CSi5 (I-4m2) by GGA-PBEsol (remark: doubtful) → DOS within ~0.2 eV of EF 0.067 states/eV per atom
CrW3C2N2 (Fmm2, orthorhombic), +2.4% biaxial strain in the (001) plane by GGA-PBEsol → maximum distance from N to its first-shell neighbors 2.203 angstrom, out-of-plane strain ε⊥ for the (001) orientation -1.259 %
TiSeTe, sheet by HSE06 hybrid DFT (remark: doubtful) → ionization potential (IP) 5.91 eV
tin bismuth fluoride (SnBiF) (P-6m2, hexagonal) by PET-MAD-S 1.6 (machine-learned potential) (remark: without LO-TO splitting) → maximum zone-center phonon frequency (no LO-TO splitting) 116 cm-1
strontium carbide-I, +3% uniaxial strain along [110] by GGA-PBEsol → E_strained − E_unstrained 4.362 meV/atom, axial stress under uniaxial loading (tensile positive) 2.398 GPa
RuCo2 (I4/mcm) by GGA-PBEsol → DOS within ~0.2 eV of EF 1.264 states/eV per atom, near-EF spin polarization -15.68 %, largest local magnetic moment (spin contribution) 1.435 Bohr magnetons
scandium aluminum nitride (ScAlN2) (P3m1, trigonal) by GGA-PBEsol → total (electronic + ionic) dielectric constant 11.7
indium gallium aluminum antimonide (InGa2AlSb4) (Pmm2, orthorhombic) by HSE06@PBE → theoretical band gap Eg 0.83 eV
Pb2CGe (P-4m2, tetragonal), +0.75% shear strain between [001] and [100] by PET-OMat-S (machine-learned potential) → E_strained − E_unstrained 0.152 meV/atom, shear stress 0.243 GPa
Cs5RbBr6 (P-3m1) by PBE+D3(BJ) → hole effective mass (harmonic mean over directions) 1.726 m_0
yttrium scandium gallium nitride (YSc5GaN7) (Cm, monoclinic) by PET-OMAD-S+D3(BJ) (machine-learned potential) → lowest q = 0 optical phonon frequency ν_opt (minus sign if imaginary) 109.7 cm-1
MnCo2Ge (Fm-3m) by GGA-PBEsol → DOS within ~0.2 eV of EF 0.313 states/eV per atom, avg. Fermi velocity vF 5.140 10⁵ m/s, near-EF spin polarization 96.85 %, largest local magnetic moment (spin contribution) 2.994 Bohr magnetons; vs measured: ordered moment 3.25 μB (for Mn, XMCD)
2H-SiC (P63mc), -1.5% uniaxial strain along [11-20] by WC → hole effective mass (harmonic mean over directions) 0.684 m_0; vs measured: unstrained SiC (phase not stated): hole mass 1 m_e
sodium tungsten oxide (NaWO3) (Pm-3m, cubic) by GGA-PBE → volume per atom 12.0 Å³ per atom; vs measured: volume 11.50 Å³/atom (diffraction)
selenium (P3121, trigonal), -1% uniaxial strain along [11-20] by PET-OMAD-S+D3(BJ) (machine-learned potential) → volume per atom 22.2 Å³ per atom; vs measured: unstrained Se (P3221): volume 27.10 Å³/atom (diffraction)
magnesium tin nitride (P3m1, trigonal), at 4 GPa by GGA-PBEsol (remark: without LO-TO splitting) → maximum zone-center phonon frequency (no LO-TO splitting) 674 cm-1